Task: estimate the DFT (LDA) result for ZrWGeSi3 (space group Amm2).
Answer: density of states within about 0.2 eV of the Fermi level 0.351 states/eV per atom

Q: What does DFT-PBE give for Mg5Zn2O7 (space group I4/mmm)?
A: The lowest optical phonon at the zone centre (negative if imaginary) is 88.30 cm⁻¹.

Task: estimate the DFT-PBE result for Sr2ZnMoO6 (space group Fm-3m) (-2% biaxial strain in the (110) plane).
Answer: calculated smallest direct gap 2.288 eV

Q: What does DFT (LDA) give for CdMg₂Se₅Zn₂ (space group Imm2, #44) (remark: doubtful: it includes the strain energy of another functional's geometry)?
A: The formation energy is -0.85 eV/atom.

Q: What does DFT-PBEsol give for an isolated sheet of AuBr (in-plane uniaxial ε = +1.5%, ⊥ shortest lattice translation)?
A: The energy relative to the unstrained cell is 0.229 meV/atom and the uniaxial stress, positive in tension is 0.124 N/m.

Task: estimate the HSE06@PBE result for MgZn2S3 (space group P3m1).
Answer: calculated smallest direct gap 3.512 eV

Q: What does DFT-PBE give for CHf₂N (space group P4/mmm, #123) (at 8 GPa)?
A: The volume is 11.8 Å³/atom.

Q: What does DFT-PBEsol give for wurtzite AlN (space group P63mc) (+1.5% uniaxial strain along [11-20]) (remark: without LO-TO splitting)?
A: The highest zone-center phonon frequency is 711 cm-1.
In the lab, AlN (F-43m) shows a highest zone-centre phonon of 646 cm⁻¹ (film, infrared spectroscopic ellipsometry).

Q: What does PW91 give for an isolated sheet of GaS?
A: The calculated smallest direct gap is 2.477 eV.

Q: What does TPSS give for C₅Ti₄W (space group R3̄m, #166)?
A: The density of states within about 0.2 eV of the Fermi level is 0.240 states/eV per atom.

Task: estimate the DFT-PBEsol result for CoNiSi4 (space group R-3m) (+1% biaxial strain in the (10-10) plane).
Answer: density of states within about 0.2 eV of the Fermi level 0.182 states/eV per atom, energy relative to the unstrained cell 2.428 meV/atom and mean in-plane stress, positive in tension 3.004 GPa

Q: What does DFT-PBEsol give for BaO₆PbZr₂ (space group P4/mmm, #123) (ε = +1.6% along [001], all other strain components zero) (remark: doubtful)?
A: The hole mass (harmonic mean over directions) is 1.535 m_e.

Q: What does RPBE give for BrCaCsI₂ (space group Pmmm, #47) (under biaxial strain of -1% in the (001) plane)?
A: The energy relative to the unstrained cell is 0.904 meV/atom and the mean in-plane stress, positive in tension is -0.292 GPa.

Q: What does PET-OMat-S (machine-learned potential) give for AsH₃Mg₃ (space group Pm3̄m, #221)?
A: The formation energy is -0.05 eV/atom.

Task: estimate the DFT-PBEsol result for BiLiO₁₂V₄ (space group P1̄, #2).
Answer: mean electron effective mass 2.08 m_e

Q: What does DFT-PBE give for Co₄Fe₂InSb (space group R3̄m, #166) (under +6.75% shear between [112̄0] and [11̄00])?
A: The mean distance to the nearest neighbour is 2.508 Å, the shortest distance from Fe to its first shell of neighbours is 2.473 Å and the longest distance from Fe to its first shell of neighbours is 3.086 Å.